Calculated properties

* Ti<sub>8</sub>ON<sub>4</sub> in P-4m2: DFT (r2SCAN) V/N 12 Å³/atom
* Y<sub>6</sub>Tl<sub>2</sub>N in Fm-3m: DFT (r2SCAN) V/N 25 Å³/atom
* LaZrTa<sub>3</sub>O<sub>11</sub> in C2: hybrid DFT (HSE06) computed minimum direct energy gap 5.07 eV
* PrMo<sub>2</sub>Si<sub>2</sub>C in P4/mmm: DFT (PBEsol) phonon-limited resistivity along the most conductive direction at 300 K 39.34 μΩ-cm, maximum-to-minimum directional resistivity ratio 1.21, ρ<sub>ph</sub>(77 K) from Ziman's resistivity formula 4.85 μΩ-cm, temperature coefficient of resistivity (TCR) due to electron-phonon scattering at 300 K 0.406 % per K, Drude transport lifetime τ<sub>tr</sub> at T = 300 K 7.9 fs, Drude plasma frequency ω<sub>p</sub> from PBEsol 3.85 eV
* manganese(II) orthovanadate (Mn<sub>3</sub>V<sub>2</sub>O<sub>8</sub>) in Cmce: r2SCAN+U bulk modulus 113 GPa; vs experimental value: bulk modulus 116 GPa (high-pressure XRD to 12 GPa)
* CdBeTe2 in I-42d: strained cells' levels (r2SCAN, without spin-orbit coupling) conduction-band deformation potential 4.2 eV
* Mg2Pd2Ga in C2/c, (010) surface: DFT (r2SCAN) WF 4.1 eV
* MgZn<sub>2</sub>S<sub>3</sub> in Cmc2<sub>1</sub>: r2SCAN+rVV10 mean refractive index change per unit pressure 1.35 10⁻³ per GPa, largest stress-optical coefficient 11.9 per TPa, maximum acousto-optic figure of merit M<sub>2</sub> for longitudinal waves 0.68 10⁻¹⁵ s³/kg, largest Brillouin scattering figure of merit n⁷p²/ρv 49.2 10⁻⁹ m² s/kg
* Sc<sub>2</sub>Ti<sub>2</sub>O<sub>7</sub> in C2/m, gap: HSE06, wavelength: 589, thickness: 500: r2SCAN with independent particles and HSE06's gap, at long wavelengths long-wavelength refractive index (IPA) 1.99, long-wavelength birefringence in the independent-particle approximation 0.066
* Cu2InAlSe3S in P1: AMSET without the carriers' screening of phonons (r2SCAN's bands fitted to HSE06's, with spin-orbit coupling) fraction of hole scattering due to polar phonons in the pure crystal at 600 K 96 %, p-type power factor anisotropy at 600 K (AMSET, best-axis peak over worst-axis value at the same doping) 1.1, maximum p-type power factor along the best axis at 600 K from AMSET 22.8 μW/(cm K²), AMSET-predicted p-type electrical conductivity at a carrier density of 10¹⁹ cm⁻³ and T = 600 K 20 S/cm, μ<sub>h</sub> (p = 10¹⁹ cm⁻³, 600 K, AMSET) 13 cm² V⁻¹ s⁻¹
* (001) Pb<sub>3</sub>Sn surface in P-4m2: DFT (r2SCAN) surface formation energy 0.3 J/m2
* MgCd<sub>2</sub>Se<sub>2</sub>S in Cmc2<sub>1</sub>: DFT (r2SCAN) V/N 27 Å³/atom
* Ruddlesden–Popper Dy<sub>2</sub>Ti<sub>2</sub>O<sub>5</sub>S<sub>2</sub>: hybrid DFT (HSE06) (remark: 4f levels left out) computed minimum direct energy gap 1.88 eV
* CsCuO<sub>2</sub> in Cmcm: r2SCAN+U V/N 22 Å³/atom; vs experimental value: volume 21.59 Å³/atom (diffraction)
* Mn3Si in I-4, (100) surface: DFT (r2SCAN) surface formation energy 1.8 J/m2
* Hg<sub>2</sub>In<sub>2</sub>S in R-3m: r2SCAN, harmonic r2SCAN rms vibrational amplitude of In per Cartesian direction at 298 K 0.1485 Å